First-principles data

NiCuGa in No. 38 by DFT (r2SCAN) (remark: without LO-TO splitting) -> highest optical phonon frequency at Γ 323 cm^-1
MgScIrPt in No. 99 by PET-MAD-S 1.6 (machine-learned potential) (remark: without LO-TO splitting) -> highest optical phonon frequency at Γ 367 cm^-1
B20 nickel monosilicide, +2.4% uniaxial strain along [001], other dimensions held by PET-MAD-S 1.6 (machine-learned potential) (remark: without LO-TO splitting) -> highest optical phonon frequency at Γ 372 cm^-1; vs experimental value: NiSi (Pnma): highest zone-centre phonon 398 cm⁻¹ (film, Raman scattering at room temperature)
VNO₅ in No. 129 by HSE06+D3 (remark: without LO-TO splitting) -> highest optical phonon frequency at Γ 1175 cm^-1
open-framework silicon (Si24) by SevenNet-0 (machine-learned potential) (remark: without LO-TO splitting) -> highest optical phonon frequency at Γ 430 cm^-1; vs experimental value: Si (Fd-3m): highest zone-centre phonon 520 cm⁻¹ (Raman scattering)
Na₂MoO₂Se₂ in No. 15 by DFT (r2SCAN) (remark: without LO-TO splitting) -> highest optical phonon frequency at Γ 902 cm^-1
rock-salt ScN in Fm-3m, +3% biaxial strain in the (110) plane by PET-OMat-S (machine-learned potential) (remark: without LO-TO splitting) -> highest optical phonon frequency at Γ 255 cm^-1; vs experimental value: ScN (Fm-3m): highest zone-centre phonon 340.7 cm⁻¹ (film, spectroscopic ellipsometry)
NaAlSbH in No. 186 by CAM-B3LYP (remark: without LO-TO splitting) -> highest optical phonon frequency at Γ 1719 cm^-1
SrPbV₂O₈ in No. 147, on the lattice of SrGeV2O8 by DFT (PBEsol) (remark: without LO-TO splitting) -> highest optical phonon frequency at Γ 991 cm^-1
MgCu₂SiS₄ in No. 121 by r2SCAN+D3(BJ) (remark: without LO-TO splitting) -> highest optical phonon frequency at Γ 512 cm^-1
SnBi2Se2Te2 in R3m, -1.6% biaxial strain in the (0001) plane by rVV10 (remark: without LO-TO splitting) -> highest optical phonon frequency at Γ 160 cm^-1
ScGe₂GaSe₅ in No. 156 by r2SCAN+rVV10 (remark: without LO-TO splitting) -> highest optical phonon frequency at Γ 294 cm^-1